First-principles data

crystal & space group & system & functional & remark & result & expt. \\
\hline
Ba₂N₂Br & No. 15 & under uniaxial strain of -0.8% in the [100] direction & DFT (r2SCAN) & - & V/N 25 Å3/atom & - \\
Mn2AlSi & P4/mmm & - & PET-OMat-S (machine-learned potential) & - & V/N 12 Å3/atom & - \\
PdIrGe & No. 189 & - & rev-vdW-DF2 & - & DOS within ~0.2 eV of EF 0.671 states/eV per atom & - \\
AuLuO₂ & No. 166 & - & hybrid DFT (HSE06) & - & calculated Eg^dir 3.616 eV & - \\
FeHfS₂ & No. 162 & - & hybrid DFT (HSE06) & not the ground state & DOS within ~0.4 eV of EF 0.280 states/eV per atom; spin polarization near the Fermi level -44.48 %; maximum spin magnetic moment on a single atom 2.971 Bohr magnetons & - \\
rock-salt CdO & - & (001)-plane biaxial strain: +2.4%, cell clamped out of plane & hybrid DFT (HSE06) & doubtful & calculated band-gap energy 0.7 eV & unstrained CdO (Fm-3m): band gap = 0.84 eV (100 K, thermoreflectance) \\
Ga₄BAs₃Sb₂ & No. 8 & - & HSEsol+SOC & - & electron effective mass m* 0.22 m_0 & - \\
ZnAgMg & No. 107 & - & DFT (LDA) & - & heat of formation -0.2 eV atom⁻¹ & - \\
InP & I4/m & at 0.5 GPa & SOGGA & - & DOS within ~0.2 eV of EF 0.380 states/eV per atom & - \\
ScTaMo4 & F-43m & - & SCAN & - & V/N 17 Å3/atom & - \\
SrPtNi & Imma & - & SevenNet-0 (machine-learned potential) & - & V/N 19 Å3/atom & - \\
ordered In₀.₂Al₀.₄Ga₀.₄As & No. 44 & - & hybrid DFT (HSE06) & - & theoretical density 4.737 g/cm3; average nearest-neighbor distance 2.475 angstrom; a-axis length 4.074 angstrom; lattice parameter b 20.41 angstrom; c-axis lattice parameter 5.759 angstrom; average distance between Ga and its 4 nearest neighbours 2.473 angstrom & - \\